DFT results

LDA run on AlGa2BAs4 [Cm, monoclinic], (010) facet, 7.7 Å thin film finished: ionisation energy = 5.16 eV
AM05 run on scandium indium nitride (ScIn2N3) [P3m1, trigonal], (11-20) facet, 3.5 Å thin film finished: ionisation energy = 4.28 eV
r2SCAN+D3(BJ) run on tolbachite (copper dichloride), 2D sheet, 1-layer-thick film finished: ionisation energy = 7.10 eV
HSE06 run on MgZn3S3Se [P3m1], (11-20) surface, 5.8 Å film finished: ionisation energy = 6.63 eV
SOGGA run on Al5As2Sb3 [R3m, rhombohedral], (11-20) facet, 8.4 Å thin film finished: ionisation energy = 4.97 eV
PBEsol run on barium magnesium sulfide (BaMgS2) [Pnma, orthorhombic], (001) facet, 13.8 Å thin film finished: ionisation energy = 5.68 eV
rSCAN run on sodium lithium telluride (NaLiTe) [Pnma, orthorhombic], (010) facet, 11.4 Å thin film finished: ionisation energy = 4.95 eV
r2SCAN run on cadmium tin telluride (CdSn4Te5) [I4, tetragonal], (110) facet, 13.9 Å thin film finished: ionisation energy = 4.42 eV
rev-vdW-DF2 run on RuSe2 [C2/m], sheet, 1 layer finished: ionisation energy = 5.02 eV
rev-vdW-DF2 run on Hf3ZrS8 [R-3m], sheet, 2 layers finished: ionisation energy = 6.51 eV
TASK run on calcium squarate [I41/amd, tetragonal], (110) facet, 4.9 Å thin film finished: ionisation energy = 7.12 eV
r2SCAN run on In2STe2 [Imm2, orthorhombic], (100) facet, 4.4 Å thin film finished: ionisation energy = 5.78 eV
vdW-DF-C09 run on silver manganese oxide (AgMnO2) [C2/m, monoclinic], (100) facet, 10.7 Å thin film (remark: not the ground state) finished: ionisation energy = 4.62 eV
r2SCAN run on thallium manganese vanadium chloride (TlMnVCl6) [P312, trigonal], (11-20) facet, 9.5 Å thin film finished: ionisation energy = 6.24 eV
HISS run on scandium sesquitelluride [Immm, orthorhombic], (010) facet, 11.5 Å thin film finished: ionisation energy = 5.77 eV
WC run on barium gold bismuth selenide (BaAuBiSe3) [P21/m, monoclinic], (010) facet, 6.4 Å thin film (remark: doubtful: the cells may differ in a second way, such as a distortion that only some of them made, so their differences needn't come from the stated change) finished: ionisation energy = 4.19 eV
r2SCAN+D3(BJ)-ATM run on Hf2CN4 [P-3m1, trigonal], (10-11) facet, 8.5 Å thin film finished: ionisation energy = 5.77 eV
HSE06 run on laurionite-type SrHOI, (010) facet, 10.5 Å thin film finished: ionisation energy = 5.88 eV
MS0 run on Ge2Bi2Se5 [P-3m1], sheet, 2 layers finished: ionisation energy = 5.37 eV
LDA run on caesium potassium antimonide [Fm-3m, cubic], (110) facet, 12.1 Å thin film finished: ionisation energy = 2.78 eV [lab value: CsK2Sb (Fm-3m): ionisation energy = 1.93 eV (film, photoemission spectral response)]
rev-vdW-DF2 run on Mo2Se3Te [P2/m], sheet, 1 layer (remark: doubtful) finished: ionisation energy = 5.61 eV
HSE06 run on scandium chromium hydride (Sc2CrH6) [Fm-3m, cubic], (111) facet, 7.5 Å thin film finished: ionisation energy = 3.50 eV
r2SCAN run on Al4InAs3Sb2 [Cm, monoclinic], (010) facet, 4.2 Å thin film finished: ionisation energy = 5.56 eV
HSE06 run on Hg3MgSeTe3 [R3m, rhombohedral], (11-20) facet, 11.3 Å thin film finished: ionisation energy = 5.61 eV